With r²SCAN, we obtain for tetragonal CeTi$_{2}$Si$_{2}$C (No. 123) a magnetization M of 0.00 μ_B/atom.

Calculations on Sr2Ge (Fm-3m) with r²SCAN yield a V/N of 37.2 Å³/atom. Experiment gives Sr2Ge (Pnma) a volume of 33.67 Å³/atom (diffraction).

With r²SCAN+rVV10, we obtain for rhombohedral Mg$_{3}$Bi$_{7}$ (No. 166) a magnetization M of 0.00 μ_B/atom.

With HSE06, we obtain for orthorhombic yttrium oxyfluoride (No. 29) a computed energy band gap of 6.69 eV. Experiment gives YOF (R-3m) a band gap of 7.2 eV (powder).

With r²SCAN, we obtain for rhombohedral Co$_{3}$S$_{2}$ (No. 155) a magnetization M of 0.00 μ_B/atom.

Calculations on orthorhombic lithium zinc germanate (No. 31) with r²SCAN yield a V/N of 10.7 Å³/atom.

Calculations on Na2La2Ti3O10 (I4/mmm) with HSE06 yield a computed energy band gap of 3.66 eV. Experimentally, it has a band gap of 3.5 eV (powder).

With HSE06, we obtain for tetragonal Na$_{2}$ZnSiS$_{4}$ (No. 82) a computed smallest direct band-gap energy E$_{g}$,dir of 4.43 eV, a density of 2.47 g/cc and an energy relative to the most stable decomposition products of 14 meV/atom.

Calculations on NiB2O4 (C2/c) with r²SCAN+U yield a shear modulus of 125 GPa and a Young's modulus of 313 GPa.

Calculations on rock-salt calcium sulfide (No. 225) with HSE06 yield a V/N of 23.1 Å³/atom. Experimentally, it has a volume of 23.03 Å³/atom (diffraction).

With PBEsol, we obtain for orthorhombic NiFe$_{2}$Se$_{3}$ (No. 59) a largest site-resolved magnetic moment of 1.60 μB, a saturation magnetisation μ_0M_s of 0.00 T, an absolute value of the spin polarization at E$_{F}$ of 0.0 % and an energy of the lowest non-ferromagnetic order relative to the ferromagnetic state of -19 meV per magnetic atom.

With r²SCAN, we obtain for trigonal In$_{2}$WO$_{4}$ (No. 164) a magnetization M of 0.00 μ_B/atom.

With r²SCAN+U+V, we obtain for trigonal TiVF$_{6}$ (No. 149) (element: V) a mean Hubbard parameter U from r2SCAN linear-response calculations of 6.67 eV and an average metal–ligand intersite Hubbard V from linear response (r2SCAN) of 1.63 eV.

Calculations on cubic Rb$_{2}$HgZnF$_{6}$ (No. 225) with r²SCAN yield a density of 5.71 g/cc, an energy relative to the most stable decomposition products of -12 meV/atom and an energy of cohesion of 3.37 eV per atom.

Calculations on KAl2F7 (P4/mmm) with r²SCAN yield an enthalpy of formation of -3.68 eV per atom.

With r²SCANh, we obtain for orthorhombic Na$_{2}$CuAs (No. 63) a V/N of 20.7 Å³/atom.

With r²SCAN, we obtain for trigonal GdCmO$_{3}$ (No. 156) a largest site-resolved magnetic moment of 6.84 μB, a saturation magnetisation μ_0M_s of 0.00 T and an energy of the lowest non-ferromagnetic order relative to the ferromagnetic state of -16 meV per magnetic atom.

Calculations on tetragonal Sr$_{4}$Cu$_{2}$Ti$_{2}$O$_{11}$ (No. 139) with r²SCAN yield an enthalpy of formation of -2.61 eV per atom.

With r²SCAN, we obtain for trirutile-type manganese antimonate a transport spin polarization for the optimal current direction of 0.0 %, a maximum altermagnetic splitting ΔE$_{max}$ of 0.00 eV, an average altermagnetic spin splitting of 0.000 eV and an E(lowest non-altermagnetic order) − E(lowest altermagnetic order) of -4.2 meV per magnetic atom.

With a study of an altermagnet's splitting in HSE06 (with r²SCAN+U's k-mesh correction), we obtain for monoclinic Na$_{2}$CuNiF$_{6}$ (No. 14) (remark: from a coarse k-mesh) an average altermagnetic splitting ⟨ΔE⟩ from HSE06 of 0.027 eV.

With r²SCAN, we obtain for orthorhombic lanthanum tungsten nitride (No. 33) (gap: G0W0, wavelength: 589, thickness: 500) a computed Kane energy E$_{P}$ of the lowest direct interband transition of 0.00 eV.

With r²SCAN+rVV10, we obtain for orthorhombic RbTlS (No. 62) a density of 5.52 g/cc, an energy relative to the most stable decomposition products of -56 meV/atom and an energy of cohesion of 2.97 eV per atom.

With r²SCAN, we obtain for tetragonal Ca$_{2}$C$_{2}$S (No. 129) an enthalpy of formation of -1.05 eV per atom.

Calculations on orthorhombic Ba$_{2}$Hf$_{3}$O$_{8}$ (No. 65) with the Bethe-Salpeter equation (on r²SCAN's bands) yield a BSE-calculated electron–hole binding energy of the lowest-lying spin-singlet exciton of 0.523 eV, an energy of the first non-dark singlet exciton relative to the lowest singlet of 29 meV and a singlet–triplet exchange splitting of the lowest exciton of 13.5 meV.